| Compound | Space group | Functional | Volume [Å³ per atom] | lab value |
|---|---|---|---|---|
| Ca2TiRuO6 | I4/m | DFT-r2SCAN | 11.3 | - |
| BaAlBO3F2 | P-62c | DFT-r2SCAN | 12.1 | BaAlBO3F2 (P63/m): volume = 12.12 Å³/atom (diffraction) |